First-principles data

PBEsol run on Rh2NiCuAl4 (Amm2), under 20 GPa pressure finished: atomic volume = 11.7 Å³/atom
AM05 run on L12 VPd3 finished: atomic volume = 14.1 Å³/atom [experimental value: VPd3 (I4/mmm): volume = 14.34 Å³/atom (diffraction)]
PBEsol run on TiCoPtAl (Pmma), ε_[010] = +0.75%, uniaxial finished: atomic volume = 13.6 Å³/atom
r²SCAN run on Ir3Pt2Al5 (P4/mmm), ε_biax = +2% in the (001) plane finished: atomic volume = 13.9 Å³/atom
MACE-MPA-0 (machine-learned potential) run on Y3Li4Ge4 (Immm) finished: atomic volume = 19.2 Å³/atom
r²SCAN run on Rb2TeCl4Br2 (I4/mmm) finished: atomic volume = 32.3 Å³/atom
PBEsol run on Ga8Si3GeO4 (C2), ε_biax = +3% in the (100) plane finished: atomic volume = 17.2 Å³/atom
PET-OMat-S (machine-learned potential) run on LaRhPdSbAs (P4/nmm), ε_biax = -1.5% in the (001) plane finished: atomic volume = 20.8 Å³/atom
PET-MAD-S 1.6+D3(BJ) (machine-learned potential) run on In4Ga2Se5S (P3m1), ε_[1-100] = +2.4%, uniaxial finished: atomic volume = 27.4 Å³/atom
HISS+SOC run on YGaSnSi (P4/mmm) finished: atomic volume = 20.8 Å³/atom
PET-OMat-S (machine-learned potential) run on Mg3Y4Ag (P4/mmm), ε_biax = -1% in the (110) plane finished: atomic volume = 26.1 Å³/atom
LDA run on GeSb2S2Te2 (Imm2) finished: atomic volume = 26.8 Å³/atom
SevenNet-0+D3(BJ) (machine-learned potential) run on naphthalene (C10H8) finished: atomic volume = 9.0 Å³/atom [experimental value: volume = 10.22 Å³/atom (173 K, diffraction)]
HSE06+D3 run on CH3SiNO (Pnma), ε_biax = +1% in the (001) plane finished: atomic volume = 13.3 Å³/atom
LDA run on Hf5Bi4 (I4/m) finished: atomic volume = 24.5 Å³/atom
PBEsol run on Mg3Zn3S5Se (P1), +1.2% uniaxial strain along [100] finished: atomic volume = 21.4 Å³/atom
r²SCAN run on Y2C3N6 (C2/m), +2% uniaxial strain along [010] finished: atomic volume = 12.9 Å³/atom
PBEsol run on MgHf2Ni9 (P4/mmm), +1.6% biaxial strain in the (001) plane finished: atomic volume = 12.3 Å³/atom
BEEF-vdW run on Ga2TeS (P-3m1), ε_[1-100] = +1.6%, uniaxial finished: atomic volume = 28.9 Å³/atom
PET-OMat-S (machine-learned potential) run on Be2PN3 (Cmc2_1) finished: atomic volume = 7.9 Å³/atom
PET-OMat-S (machine-learned potential) run on Ag2CdSiS2Se2 (C2), ε_[010] = +1.6%, uniaxial finished: atomic volume = 24.6 Å³/atom
PET-MAD-S 1.6 (machine-learned potential) run on Sc6S2OSe6 (Imm2) finished: atomic volume = 30.8 Å³/atom
r²SCAN run on Ti2Nb2WRu3 (P4mm) finished: atomic volume = 15.5 Å³/atom
rev-vdW-DF2 run on MoTe2 (P6_3mc) finished: atomic volume = 24.9 Å³/atom [experimental value: MoTe2 (P63/mmc): volume = 24.96 Å³/atom (diffraction)]